Calculated properties

| formula | space group | method | volume [Å³/atom] | expt. |
|---|---|---|---|---|
| C8H7N3OS | #14 | r2SCAN+rVV10 | 9.9 | - |
| Ca1 In3 Zn1 | #107 | DFT-r2SCAN | 24.7 | - |
| Br3 Cr1 Hg1 | #148 | r2SCAN+U+rVV10 | 30.8 | - |
| Sb1 Zr5 | #12 | DFT-r2SCAN | 22.8 | - |
| Sc2RhPdGa4 | Amm2 | DFT-r2SCAN | 16.6 | - |
| F5 Ni2 | #12 | r2SCAN+U | 11.4 | - |
| As2 Sc2 Zr1 | #127 | DFT-r2SCAN | 19.7 | - |
| Eu(OH)2·H2O | #11 | DFT-r2SCAN | 9.3 | - |
| Li2CoMnCl6 | R3 | r2SCAN+U | 19.8 | - |
| Ag1 S4 Sn1 Zr1 | #74 | DFT-r2SCAN | 23.0 | - |
| I1 Se1 Sr1 Tl1 | #160 | r2SCAN+rVV10 | 36.5 | - |
| Fe1 O11 P4 | #14 | r2SCAN+U | 13.5 | Fe1 O11 P4 (P-1): volume = 12.67 Å³/atom (293 K, diffraction) |
| Ag4Ru6O19 | I23 | DFT-r2SCAN | 12.8 | - |
| Ba3InAl2O8 | C2/m | DFT-r2SCAN | 15.3 | - |
| B6 Cr2 Ni3 | #38 | DFT-r2SCAN | 7.9 | - |
| Zr2CoPdZn | P21/m | DFT-r2SCAN | 16.9 | - |